DFT results

compound  space group  case  method  computed direct band gap [eV]  expt.
SnCdO₂  #11  -  PBE0@PBE  2.217  -
wurtzite ZnS  #186  initial structure: wurtzite  GW (G₀W₀@LDA)  3.362  band gap 3.91 eV (2H, 2 K, gap at Gamma)
MoSSe  #187  -  PBE0@PBE  2.180  -
LiScTe2  R3m  -  PBEsol  1.813  -
Sb₂Te₃  -  ultrathin sheet, +4% in-plane uniaxial strain perpendicular to the shortest lattice vector  PBE+D3(BJ)  0.816  -
anatase TiO2  I41/amd  -  HSE06  3.965  smallest direct gap 3.5 eV (anatase)
Ti₃SiO₈  #12  -  GW (G₀W₀@PBE)  2.819  -
ordered Si₀.₂₅Ge₀.₇₅O₂  #71  -  MS2  2.499  -
ordered MgS₀.₅Se₀.₂₅Te₀.₂₅  #156  -4.5% equibiaxial strain in (0001), other strain components zero  PBE  1.216  -
CO2  C2  -  HSE06@PBE  10.10  -
NaNbS₂  #194  -  PBEsol  1.393  -
LaLuO₃  #156  P = 8 GPa  PBE0@PBE  7.228  LaLuO3 (Pnma): optical gap 5.6 eV (at an unstated temperature, on a single crystal)
W2SeTe3  P3m1  -  PBE0  2.081  -
Pb3S2Se  I4/mmm  -0.5% biaxial strain in the (001) plane  HSE06@PBE  0.481  -
ordered Sn₀.₂₅Si₀.₇₅O₂  #143  -  HSE06  5.369  -
ordered GeS₀.₅Se₀.₅  -  ultrathin sheet, +2% uniaxial strain along the shortest lattice vector  rev-vdW-DF2  1.109  -